First-principles data

strontium fluoroiodide in P4/nmm
functional: r2SCAN+rVV10
volume: 26.4 Å³ per atom

rock-salt barium polonide
functional: r2SCAN+rVV10
volume: 45.6 Å³ per atom

C<sub>12</sub>H<sub>6</sub>F<sub>2</sub>N<sub>2</sub>O<sub>2</sub> in P-1
functional: r2SCAN+rVV10
volume: 10.1 Å³ per atom
experiment: volume 10.90 Å³/atom (293 K, diffraction)

SnTl<sub>2</sub>Cl<sub>5</sub>F in I4mm
functional: r2SCAN+rVV10
volume: 25.7 Å³ per atom

LiK<sub>2</sub>F<sub>4</sub> in C2/m
functional: r2SCAN
volume: 14.4 Å³ per atom

Sn<sub>2</sub>NiCa<sub>2</sub> in Pmmn
functional: r2SCAN
volume: 24.8 Å³ per atom

La<sub>3</sub>PTe<sub>2</sub> in P-3m1
functional: r2SCAN+rVV10
volume: 31.6 Å³ per atom

NpFr<sub>3</sub>F<sub>7</sub> in Cm
functional: r2SCAN+U
volume: 25.8 Å³ per atom

Mg<sub>2</sub>La in P6<sub>3</sub>/mmc
functional: r2SCAN
volume: 28.4 Å³ per atom
experiment: Mg2La (Fd-3m): volume 28.14 Å³/atom (diffraction)

Al<sub>6</sub>Cu<sub>6</sub>Ti in Immm
functional: r2SCAN
volume: 13.5 Å³ per atom

AlAg<sub>2</sub>La<sub>5</sub> in I4/mcm
functional: r2SCAN
volume: 30.4 Å³ per atom

Zn<sub>9</sub>Pd<sub>3</sub>La in C2/m
functional: r2SCAN
volume: 16.1 Å³ per atom

Sc3Co2Sn4 in C2/m
functional: r2SCAN
volume: 20.4 Å³ per atom

Al<sub>3</sub>ZnTi<sub>4</sub> in P4/mmm
functional: r2SCAN
volume: 15.9 Å³ per atom

AlCuCoNb in F-43m
functional: r2SCAN
volume: 13.4 Å³ per atom

GaCu<sub>2</sub>Y in P6<sub>3</sub>/mmc
functional: r2SCAN
volume: 17.0 Å³ per atom

In<sub>3</sub>Au<sub>6</sub>Cu in R-3
functional: r2SCAN
volume: 18.9 Å³ per atom

Ga<sub>12</sub>RhCa<sub>2</sub> in P4/mmm
functional: r2SCAN
volume: 19.1 Å³ per atom

NaLiYb2F8 in Cmcm
functional: r2SCAN
volume: 12.2 Å³ per atom
experiment: volume 12.33 Å³/atom (diffraction)

U<sub>2</sub>YRb<sub>3</sub>S<sub>6</sub> in C2/m
functional: r2SCAN+rVV10
volume: 28.1 Å³ per atom

Au<sub>8</sub>PdCa<sub>3</sub> in R3m
functional: r2SCAN
volume: 20.3 Å³ per atom

Sn<sub>3</sub>AsS<sub>6</sub> in P2<sub>1</sub>/m
functional: r2SCAN+rVV10
volume: 24.4 Å³ per atom

CuP<sub>4</sub>I in P2<sub>1</sub>
functional: r2SCAN
volume: 23.5 Å³ per atom

PaFeTlO<sub>5</sub> in P-1
functional: r2SCAN+U
volume: 16.0 Å³ per atom

CuSc<sub>2</sub>Ge<sub>2</sub> in C2/m
functional: r2SCAN
volume: 17.4 Å³ per atom

SiTeCl in C2/m
functional: r2SCAN+rVV10
volume: 30.7 Å³ per atom

TcSCl<sub>3</sub> in P1
functional: r2SCAN+rVV10
volume: 24.9 Å³ per atom

Cr<sub>2</sub>ZnSrO<sub>8</sub> in R-3
functional: r2SCAN
volume: 12.4 Å³ per atom

NpTl<sub>2</sub>CsBr<sub>8</sub> in P2/m
functional: r2SCAN+U
volume: 41.4 Å³ per atom

NdLa<sub>2</sub>Rb<sub>3</sub>O<sub>6</sub> in C2/m
functional: r2SCAN
volume: 19.5 Å³ per atom

HfNbMn4 in F-43m
functional: r2SCAN
volume: 15.5 Å³ per atom

Cs2Sc2USe6 in C2/m
functional: r2SCAN+rVV10
volume: 32.1 Å³ per atom